r2SCAN+rVV10 run on BiSb3O9 in P21/m finished: computed band gap = 2.78 eV
HSE06 run on CuMnGaS3 in I-42d finished: computed band gap = 2.57 eV
HSE06+D3 run on Zn2TeSe in R3m finished: computed minimum direct band gap = 1.58 eV, D_calc = 5.64 g/cm^3, energy relative to competing phases = 30 meV atom⁻¹; vs expt.: ZnSe0.5Te0.5 (alloy, F-43m): band gap 2.3 eV
r2SCAN, from the Fermi surface run on Y4Ga3Ge in Pmm2 finished: mean plasma energy ħω_p = 2.83 eV
r²SCAN run on Hg12Sb in Im-3 finished: net spin moment = 0.00 Bohr magnetons per atom
r2SCAN+U run on NaMn3(CO3)4 in C2 finished: average volume per atom = 10.7 Å³/atom
r2SCAN+rVV10 run on PbBiO2Cl in Cmcm finished: average volume per atom = 19.3 Å³/atom; vs expt.: volume 19.49 Å³/atom (diffraction)
Boltzmann equation in r2SCAN+rVV10 run on rock-salt CaO in Fm-3m finished: wave-like tunneling fraction of the lattice thermal conductivity at 300 K from the Boltzmann transport equation with r2SCAN = 0.49 %, κL anisotropy (max/min) at 300 K from the r²SCAN phonon BTE = 1.00, lowest directional κL at 300 K (r2SCAN, phonon BTE) = 31.83 W/(m·K), r2SCAN+vdW average phonon linewidth-to-frequency ratio at 300 K = 1.4 %, direction-averaged lattice thermal conductivity κL at 300 K from dispersion-corrected r2SCAN = 31.83 W/(m·K); vs expt.: thermal conductivity 13.9 W/(m K) (ceramic, pore-free)
B3LYP run on Zn3BeS4 in I-42m (remark: without LO-TO splitting) finished: highest optical phonon frequency at Γ = 488 cm-1
r2SCANh run on TbCuTe2 in P3m1 finished: static dielectric constant = 16.2
r²SCAN run on SrSn3Se4 in R3m, (10-11) surface finished: γ_surf = 0.22 J m⁻²
r2SCAN+rVV10 run on ScCoSi in Pnma finished: ΔEf = -0.79 eV/atom
r²SCAN run on Nb3C in P6322 finished: average volume per atom = 15.4 Å³/atom
r²SCAN run on Nb2OsB2 in P4/mnc finished: bulk modulus B0 = 300 GPa
r2SCAN+rVV10 run on MnIrO4 in Cmmm finished: ΔEf = -1.50 eV/atom
strained cells' stresses (r2SCAN+rVV10) run on ordered CdTe0.2S0.8 in I-4m2 finished: P-wave modulus M as provided to AMSET = 78 GPa